First-principles data

| compound | space group | case | functional | remark | atomic volume [Å³/atom] | lab value |
|---|---|---|---|---|---|---|
| antifluorite K2ReCl6 | Fm-3m | +1.5% uniaxial strain along [001] | HSE06 hybrid DFT | not the ground state | 27.9 | unstrained K2ReCl6 (Fm-3m): volume 26.64 Å³/atom (diffraction) |
| Co3Ag4Cu | P2/m | - | r2SCAN meta-GGA | - | 14.5 | - |
| MoReGaC | P-3m1 | - | PET-OMat-S (machine-learned potential) | - | 13.2 | - |
| Zr2GeC MAX phase | P6_3/mmc | - | DFT-LDA | - | 15.8 | - |